Simulation summary

Ba2FeF6 (I4/mmm)
functional: r2SCAN+U
ΔE_f: -3.6 eV per atom

EuMgF4 (Cmcm)
functional: r2SCAN
crystallographic density D_x: 5.42 g cm⁻³
signed distance to the hull of all other phases (positive above): 62 meV/atom
cohesion energy: 5.14 eV per atom
experiment: density 5.21 g/cm³ (X-ray density, X-ray powder diffraction)

CsRbO (F-43m)
functional: HSE06
computed band gap E_g: 2.9 eV

Tl2OsO2Cl4 (I4/mmm)
functional: r2SCAN+rVV10
crystallographic density D_x: 6.12 g cm⁻³
signed distance to the hull of all other phases (positive above): 49 meV/atom
cohesion energy: 3.73 eV per atom

K5Ag2Se2Cl3 (P-3m1)
functional: rev-vdW-DF2
mean atomic volume: 29 Å^3/atom

Cs2Tl3I6Br (P4mm)
functional: r2SCAN+rVV10
ΔE_f: -1.0 eV per atom

AgMg2AlS4 (Pmn21)
functional: HSE06
computed direct gap E_g^dir: 3.90 eV

Ba2Cu3O4Cl2 (I4/mmm)
functional: HSE06
maximum atomic magnetic moment μ_max: 0.72 μB
saturation magnetization: 0.05 T
energy gain of the FM state over the most stable alternative spin configuration: -107 meV per magnetic atom
experiment: ordered moment 0.61 μB (for Cu, the larger of two copper sites' nearly equal moments, at 5 K, by neutron diffraction, on a powder)

Sr2(PO4)F (I-42d)
functional: r2SCAN
ΔE_f: -3.3 eV per atom

PtSnS (R3)
functional: HSE06
computed direct gap E_g^dir: 1.57 eV

CsTlF3 (Fm-3m)
functional: r2SCAN
bulk modulus K: 36 GPa

Rb9Cr2P4H5 (C2/m)
functional: r2SCAN+rVV10
crystallographic density D_x: 3.00 g cm⁻³
signed distance to the hull of all other phases (positive above): 31 meV/atom
cohesion energy: 2.41 eV per atom

Y4Pd3Sb4 (P-43m)
functional: PBE
net magnetic moment μ: 0.0 Bohr magnetons per atom

Na2Cr2TcO6 (Cm)
functional: r2SCAN+U
ΔE_f: -2.1 eV per atom

HoLuS2 (R-3m)
functional: PBE
remark: 4f levels left out
computed band gap E_g: 0.0 eV

KYMn2O6 (Pmc2_1)
functional: r2SCAN
crystallographic density D_x: 5.26 g cm⁻³
signed distance to the hull of all other phases (positive above): 65 meV/atom
cohesion energy: 5.31 eV per atom